Computed values

When Ba1 O3 V1 (No. 221) is calculated with PBE+U (remark: doubtful), the volume per atom is 13 A^3/atom.
When Ge1 O2 Pb1 (No. 8) (under an applied pressure of 0.5 GPa) is calculated with rev-vdW-DF2, the volume per atom is 17 A^3/atom.
When Ga1 Lu1 O3 (No. 12) is calculated with WC, the volume per atom is 12 A^3/atom.
When zinc blende ZnS (No. 216) is calculated with LDA, the volume per atom is 19 A^3/atom. When it is measured, the volume is 19.84 Å³/atom (diffraction).